Calculated properties

1. rock-salt CaPo: DFT (PBEsol) B_0 36 GPa
2. MnNb3Se6 [P6322]: DFT (r2SCAN) B_0 66 GPa
3. YMnNbO6 [Cm]: DFT (r2SCAN) B_0 145 GPa
4. BaSr2TiO5 [P4/ncc]: DFT (r2SCAN) B_0 78 GPa
5. YTiRuO6 [P312]: DFT (r2SCAN) B_0 168 GPa
6. WO3 [P63/m]: r²SCAN+U B_0 49 GPa; vs lab value: WO3 (P21/c): bulk modulus = 27 GPa
7. Cu6Cr3RhMo4O24 [P1]: DFT (r2SCAN) B_0 113 GPa
8. NaYSnTe3 [Imm2]: r²SCAN+rVV10 B_0 38 GPa
9. Cu3Si [Pmmn]: DFT (r2SCAN) B_0 164 GPa
10. Sr2HfSe4 [Pbam]: r²SCAN+rVV10 B_0 51 GPa
11. ordered Hf0.5Ti0.5O2 [Pca21]: DFT (r2SCAN) B_0 156 GPa; vs lab value: Hf0.5Ti0.5O2 (columbite-type (alpha-PbO2), disordered cations, Pbcn): bulk modulus = 147 GPa (ceramic, 300 K, high-pressure x-ray diffraction)
12. Ti2Ta2C3Cl2 [P-3m1]: DFT (LDA) B_0 92 GPa